crystal, space group, experimental value, theory, volume per atom [A^3/atom]
C8H2O3Cl2, C2/c, "volume 13.32 Å³/atom (297 K, diffraction)", r²SCAN+rVV10, 12.3